Simulation summary

PBEsol run on Sn2GeSi5 (P-42m) finished: K0 = 72 GPa
r2SCAN run on Ba2 Mn1 O6 Te1 (Fm-3m), +1.5% biaxial strain in the (001) plane (remark: not the ground state) finished: net magnetic moment μ = 0.50 μ_B/atom
r2SCAN+SOC run on Ga1 Sr1 Zn3 (I4mm) finished: DOS near EF (about ±0.2 eV) = 0.408 states/eV per atom
RPA@PBEsol run on Co1 Ni1 Pt2 (P4/mmm) (remark: doubtful: it includes the strain energy of another functional's geometry) finished: mixing enthalpy with respect to Pm-3m Ni3Co and Pm-3m Pt3Co = -72.69 meV per atom
HISS run on Al3AsTe2 (C2/m) finished: DOS near EF (about ±0.4 eV) = 0.225 states/eV per atom
SCAN+rVV10 run on ordered Sn0.25Si0.25Ge0.5 (Pmm2), -0.8% uniaxial strain along [100] finished: cell volume per atom = 24.5 Å3/atom
PBEsol run on Al1 Pd1 (R-3m) finished: DOS near EF (about ±0.4 eV) = 0.324 states/eV per atom
vdW-DF3-opt2 run on ordered CsMgP0.5As0.5 (P4mm) (remark: doubtful: it includes the strain energy of another functional's geometry) finished: heat of formation = -0.72 eV atom⁻¹
r2SCAN run on Cu2 Mg3 Ni1 Y6 (Cmmm), +1% biaxial strain in the (010) plane finished: lattice parameter a = 4.969 Å, b lattice parameter = 14.62 Å, c-axis length = 8.059 Å, mass per unit volume = 4.493 g cm⁻³, mean distance to the closest neighbouring atom = 3.046 Å, minimum distance from Ni to its nearest neighbors = 2.910 Å
GAM run on Cu1 Mo2 Rh1 (Pmmm) finished: DOS near EF (about ±0.2 eV) = 0.736 states/eV per atom, Fermi-surface average of vF = 3.999 10⁵ m/s
r2SCAN run on Al3 Ge3 Nb2 Ni4 (I4/mmm) finished: cell volume per atom = 13.4 Å3/atom
HSE06 run on Al1 Bi1 Te3 (P21/m) finished: theoretical direct gap Eg,dir = 1.137 eV
r2SCAN+D4 run on ordered CsAuZnTe1.5Se0.5 (Cm) (remark: doubtful) finished: electron band mass = 0.31 m0
optPBE-vdW run on Sc2GeTe (P63/mmc) finished: theoretical band gap = 0.00 eV
PBEsol+SOC run on Li3 Ru1 (P63/mmc), on the lattice of Mg3Ru finished: DOS near EF (about ±0.2 eV) = 1.048 states/eV per atom, maximum atom-resolved spin moment = 1.284 μB, maximum on-site orbital magnetic moment (absolute value) = 0.288 μB
HSE06 run on ordered Sr0.25Ca0.75S (P4/mmm) (remark: doubtful) finished: electron band mass = 0.41 m0
r2SCAN run on B3 Ca4 La1 O10 (Cm), at 5 GPa finished: lattice parameter a = 8.033 Å, b lattice parameter = 15.80 Å, c-axis length = 3.576 Å, mass per unit volume = 3.670 g cm⁻³, mean distance to the closest neighbouring atom = 1.672 Å, minimum distance from Ca to its nearest neighbors = 2.250 Å [measured: B3 Ca4 La1 O10 (Cm): a = 8.168, b = 16.081, c = 3.63 Å (X-ray diffraction, on the paper's own axes)]
SCAN+rVV10 run on Ga5P3Se3 (Pmm2) finished: cell volume per atom = 22.1 Å3/atom
r2SCAN+rVV10 run on Cd1 I2 O2 Pb2 (C2/m) finished: cell volume per atom = 25.4 Å3/atom
rVV10 run on CuAu-ordered In0.5Ga0.5P, +1% uniaxial strain along [001], other dimensions held finished: total energy per atom referenced to zero strain = 0.699 meV per atom, σ (uniaxial, tension positive) = 1.008 GPa
LDA run on GeO (P4/nmm) finished: cell volume per atom = 13.2 Å3/atom
r2SCAN run on Ca2Os2Ge2C (C2/m) finished: average bond length from Ge to its 4 closest atoms = 2.547 Å
DD-RSH-CAM run on gadolinium oxyfluoride (P4/nmm) finished: net magnetic moment μ = 2.33 μ_B/atom
PET-OMat-S (machine-learned potential) run on B6 Ti2 Zr1 (R-3m), on the lattice of Ti2GaB6 finished: lowest zone-center optical phonon frequency (negative if imaginary) = 290.9 cm-1